compound, space group, case, functional, remark, result, experimental value
IrSr3O6, P2_1/c, -, r2SCAN0, not the ground state, calculated widest gap near the Fermi level 2.854 eV; calculated gap between filled and empty levels 2.854 eV; largest spin moment on one atom 1.521 μB, -
AlH3, Cmcm, "neutral hydrogen monovacancy (site 4 of 4), 72 atoms per supercell", TPSSh, -, calculated widest gap near the Fermi level 1.795 eV; calculated gap between filled and empty levels 1.646 eV; net spin moment of the cell 1 μB; largest spin moment on one atom 0.089 μB, "undoped AlH3 (R-3c): optical gap 3.72 eV (powder, UV-vis diffuse reflectance absorption edge)"
ordered GaP0.5As0.5, Pm, -, LDA, -, calculated widest gap near the Fermi level 0.843 eV; calculated gap between filled and empty levels 0.843 eV, "GaP0.5As0.5 (alloy, F-43m): band gap 2.0 eV (300 K)"
Ge2Si5, I-4m2, "neutral germanium interstitial, 70 atoms per supercell", LDA, -, calculated widest gap near the Fermi level 0.428 eV; calculated gap between filled and empty levels 0.000 eV, -
orthorhombic CaGeO3 perovskite, -, "yttrium incorporated on the calcium sublattice, 1/8 substitution", HSE06, -, calculated widest gap near the Fermi level 3.578 eV; calculated gap between filled and empty levels 0.000 eV, -
ordered Cd0.75Zn0.25S0.25Se0.75, Amm2, -, HSE06, -, calculated widest gap near the Fermi level 1.737 eV; calculated gap between filled and empty levels 1.737 eV, -
MoBaO4, I4_1/amd, -, DD-RSH-CAM, -, calculated widest gap near the Fermi level 7.740 eV; calculated gap between filled and empty levels 7.740 eV, "MoBaO4 (I41/a): optical gap 4.43 eV (at an unstated temperature, by optical absorption, on a single crystal)"
alpha-VBiPbO5, -, "neutral bismuth-on-vanadium antisite, 32 atoms per supercell", DD-r2SCANH, -, calculated widest gap near the Fermi level 3.220 eV; calculated gap between filled and empty levels 3.220 eV, -
wurtzite-derived BeSiN2, -, "manganese incorporated on the beryllium sublattice, 1/8 substitution", HSE06, -, calculated widest gap near the Fermi level 4.587 eV; calculated gap between filled and empty levels 4.587 eV; net spin moment of the cell 5 μB; largest spin moment on one atom 4.051 μB, -
monoclinic ZrO2, -, -, r2SCAN, -, calculated widest gap near the Fermi level 4.153 eV; calculated gap between filled and empty levels 4.153 eV, band gap 5.5 eV
rocksalt SrO, -, -, B3PW91, -, calculated widest gap near the Fermi level 5.083 eV; calculated gap between filled and empty levels 5.083 eV, band gap 5.7 eV
CoAsO4, Pnc2, "neutral oxygen monovacancy (next to 1 As and 2 Co), 48 atoms per supercell", HSE06, -, calculated widest gap near the Fermi level 2.231 eV; calculated gap between filled and empty levels 2.231 eV, -
Mg3S2Se, Cc, "neutral selenium-on-magnesium antisite (site 1 of 3), 48 atoms per supercell", r2SCAN+rVV10, -, calculated widest gap near the Fermi level 1.688 eV; calculated gap between filled and empty levels 1.688 eV, -
rutile SnO2, P4_2/mnm, -, DD-r2SCANH, -, calculated widest gap near the Fermi level 3.712 eV; calculated gap between filled and empty levels 3.712 eV, band gap 3.6 eV (tetragonal)
ZnAg2GeTe4, I-4, "gallium incorporated on the germanium sublattice, 1/4 substitution", BEEF-vdW, -, calculated widest gap near the Fermi level 0.375 eV; calculated gap between filled and empty levels 0.000 eV, -
ordered GeS0.375Se0.625, Pm, -, LDA, -, calculated widest gap near the Fermi level 0.860 eV; calculated gap between filled and empty levels 0.860 eV, -